Simulation summary

formula  space group  case  method  volume [Å³ per atom]  expt.
In3AlP3As  Amm2  -  DFT (PBEsol)  24.7  -
defect chalcopyrite CdAl2Se4  I-4  -  DFT (PBEsol)  25.3  volume = 25.20 Å³/atom (diffraction)
CoPtRh3Al3  P4mm  -  MACE-MPA-0 (machine-learned potential)  13.5  -
NbRu2Al  P4/mmm  -1.5% biaxial strain in the (100) plane  DFT (PBEsol)  14.1  unstrained NbRu2Al (Fm-3m): volume = 14.43 Å³/atom (diffraction)